DFT results

CaCO$_3$ in Ama2
functional: mBJ
computed E$_{gap}$: 6.70 eV

ilmenite-type CdSnO$_3$, +0.75% uniaxial strain along [11-20]
functional: DD-r2SCANH
computed direct gap E$_g$,dir: 3.788 eV
experiment: unstrained CdSnO3 (ilmenite, R-3): band gap 3.07 eV

ZrPtGe in F-43m, at 1.5 GPa
functional: r2SCAN
unit-cell edge length a: 6.151 Å
volumetric mass density: 10.24 g cm⁻³
mean NN distance: 2.664 Å
minimum first-shell coordination distance d$_{min}$ of Zr: 2.664 Å
maximum first-shell bond length around zirconium: 2.664 Å
ΔV/V$_0$: -0.924 %

ordered Sn$_{0.5}$Ge$_{1.5}$C in P3m1, -1.6% biaxial strain in the (0001) plane
functional: r2SCAN
softest optical mode frequency at q = 0 (negative if unstable): 69.84 cm-1

NaZrO$_3$ in C2/m
functional: HSE06
remark: doubtful
directionally averaged hole effective mass (harmonic mean): 6.287 mₑ

ScSbO4 in Cmmm, +1.6% uniaxial strain along [010]
functional: RS-DDH
computed E$_{gap}$: 3.90 eV

ScNi$_5$ in Cmmm
functional: HSE06
remark: doubtful
volume: 12.3 A^3/atom
experiment: ScNi5 (P6/mmm): volume 12.34 Å³/atom (diffraction)

La$_4$Ti$_3$O$_{12}$ in R-3, +1.2% biaxial strain in the (11-20) plane
functional: PBEsol
computed direct gap E$_g$,dir: 2.987 eV
experiment: La4Ti3O12 (R-3): optical gap 3.9 eV (at an unstated temperature, from a diffuse-reflectance Tauc plot, on a powder)

BaCuGa in P-6m2
functional: vdW-DF3-opt1
average DOS within approximately ±0.2 eV of the Fermi level: 0.821 states/eV per atom
mean Fermi velocity ⟨v$_F$⟩: 4.002 10⁵ m/s

Pb$_2$AlNbO$_6$ in P4/mmm
functional: r2SCAN+rVV10
directionally averaged hole effective mass (harmonic mean): 0.472 mₑ

CoPdPt2N in P4/mmm, on the lattice of CoPdNi2N
functional: r2SCAN+SOC
average DOS within approximately ±0.2 eV of the Fermi level: 0.696 states/eV per atom
maximum atom-resolved spin moment: 1.735 μB
maximum absolute m$_{orb}$ over all atomic sites: 0.057 μB

CsYMgSe$_3$ in Cmcm
functional: PET-OMAD-S (machine-learned potential)
volume: 30.5 A^3/atom

ordered ZnSi$_{0.5}$Ge$_{0.5}$Se$_3$ in R3
functional: r2SCAN+D3(BJ)
volume: 21.8 A^3/atom

Ba$_2$Nb$_2$O$_7$ in C2/m, at 16 GPa
functional: HSE06
volume: 13.7 A^3/atom

ordered LaInSi$_{0.5}$Ge$_{1.5}$ in P3m1
functional: r2SCAN
volumetric mass density: 6.325 g cm⁻³
mean NN distance: 2.777 Å
unit-cell edge length a: 4.394 Å
c-axis lattice parameter: 11.83 Å
mean Si–neighbor distance (3 nearest neighbors): 2.547 Å
mean Ge–neighbor distance (3 nearest neighbors): 2.641 Å

KLiPdCl$_6$ in P312, -2.4% biaxial strain in the (11-20) plane
functional: PET-OMat-S (machine-learned potential)
strain energy: 2.324 meV atom⁻¹
half-trace of the in-plane stress tensor (compression negative): -0.573 GPa

MgLa$_2$Al$_7$ in P-4m2
functional: LDA
formation energy from the elements: -0.33 eV atom⁻¹

In$_2$O$_3$ in C2/m
functional: PET-OMat-S (machine-learned potential)
volume: 12.8 A^3/atom
experiment: In2O3 (R-3c): volume 12.61 Å³/atom (diffraction)

Lu$_2$HfO$_5$ in C2/c
functional: WC
remark: doubtful
directionally averaged hole effective mass (harmonic mean): 2.012 mₑ

TiRuRhIn in F-43m
functional: revTPSS
computed E$_{gap}$: 0.00 eV

Mg$_2$Y$_6$Ga$_3$Si in I4mm
functional: PBEsol
softest optical mode frequency at q = 0 (negative if unstable): 78.01 cm-1

2H-WS$_2$, at 4 GPa
functional: rev-vdW-DF2
softest optical mode frequency at q = 0 (negative if unstable): 37.28 cm-1
average lattice thermal conductivity at room temperature: 128.4 W m-1 K-1
κ$_L$ (⊥ c, 300 K): 187.2 W m-1 K-1
c-axis lattice thermal conductivity at room temperature: 10.62 W m-1 K-1
isotropic average of the lattice thermal conductivity tensor at room temperature in the absence of isotopic disorder: 183.3 W m-1 K-1
experiment: WS2 (P63/mmc) at ambient pressure: thermal conductivity 53 W/(m K) (bilayer), thermal conductivity 124 W/(m K) (in the basal plane, 295 K), thermal conductivity 2.9 W/(m K) (along c, 295 K, frequency-domain thermoreflectance)

LiInS$_2$ in P-4m2
functional: PBEsol on HSE06 bands with spin–orbit coupling
isotropic average of the electron mobility at room temperature: 200.4 cm²/(V s)
mobility of electrons within the basal plane at room temperature: 195.2 cm²/(V s)
electron mobility along the c axis at room temperature: 210.8 cm²/(V s)
directionally averaged hole mobility at room temperature: 16.84 cm²/(V s)
mobility of holes parallel to the basal plane at room temperature: 16.81 cm²/(V s)
out-of-plane (c-axis) hole mobility at room temperature: 16.91 cm²/(V s)

LaSeO3F in P21/m
functional: HSE06
volume: 19.6 A^3/atom